{"compound": "CoCu3Al3", "space_group": "#44", "system": "+2.25% (100) biaxial strain, out-of-plane dimension fixed", "method": "MACE-MPA-0 (machine-learned potential)", "energy relative to the unstrained cell [meV/atom]": 10.78, "mean in-plane stress, positive in tension [GPa]": 5.668}
{"compound": "In5GaTe4Se2", "system": "sheet, isotropic in-plane strain of +3%", "method": "DFT-PBEsol", "ionization energy [eV]": 5.45}
{"compound": "VW3S2Se6", "space_group": "Pm", "method": "GFN1-xTB (tight binding)", "volume [Å³ per atom]": 17.5}
{"compound": "FeNiO2", "space_group": "#156", "method": "DFT-PBEsol", "density of states within about 0.4 eV of the Fermi level [states/eV per atom]": 0.830, "spin polarisation near the Fermi level [%]": -68.47, "largest spin moment on one atom [μB]": 3.633}
{"compound": "ZnSiO3", "space_group": "#160", "method": "MACE-MPA-0+D3(BJ) (machine-learned potential)", "lowest optical phonon at the zone centre (negative if imaginary) [cm⁻¹]": 76.98}
{"compound": "CdZn2SeTe2", "space_group": "Cm", "system": "-2.4% biaxial strain in the (010) plane", "method": "vdW-DF2", "electron effective mass [electron masses]": 0.07}
{"compound": "R8 Si", "space_group": "#148", "system": "+2% (0001) biaxial strain", "method": "DFT-PBE", "lowest optical phonon at the zone centre (negative if imaginary) [cm⁻¹]": 137.7}
{"compound": "Cu2CoSnS4", "space_group": "#5", "method": "DFT-PBEsol", "largest spin moment on one atom [μB]": 1.861}
{"compound": "Ti4WN5", "space_group": "#71", "method": "SevenNet-0 (machine-learned potential)", "shear modulus (Hill average) [GPa]": 101.2, "Young's modulus (Hill average) [GPa]": 273.1, "Poisson's ratio (Hill average)": 0.349, "longitudinal speed of sound in a polycrystal [km/s]": 7.571, "transverse speed of sound in a polycrystal [km/s]": 3.646, "elastic Debye temperature [K]": 571.9}
{"compound": "CdZn4SSe4", "space_group": "R3m", "system": "-0.75% uniaxial strain along [0001]", "method": "DFT-PBE", "calculated band gap [eV]": 0.77}
{"compound": "GaAlO3", "space_group": "#8", "method": "DFT (LDA)", "hole mass (harmonic mean over directions) [m_e]": 3.485}
{"compound": "NbMoCN", "space_group": "#160", "system": "-3% (0001) biaxial strain, out-of-plane dimension fixed", "method": "DFT (LDA)", "density of states within about 0.2 eV of the Fermi level [states/eV per atom]": 0.389, "mean Fermi velocity [10⁵ m/s]": 5.504}
{"compound": "CdI2", "system": "sheet", "method": "PBEsol+D3", "calculated band gap [eV]": 2.48}
{"compound": "RuIrO4", "space_group": "P21/c", "system": "-4.5% biaxial strain in the (001) plane", "method": "MACE-MPA-0 (machine-learned potential)", "volume [Å³ per atom]": 9.6}
{"compound": "KZnP", "space_group": "#194", "system": "+2% (0001) biaxial strain", "method": "PBE+D4", "volume [Å³ per atom]": 25.0, "lab value": "unstrained KZnP (P63/mmc): volume = 24.48 Å³/atom (diffraction)"}
{"compound": "Sc5Ge3", "space_group": "#193", "method": "optB88-vdW", "remark": "doubtful: it includes the strain energy of another functional's geometry", "formation energy [eV per atom]": -0.87}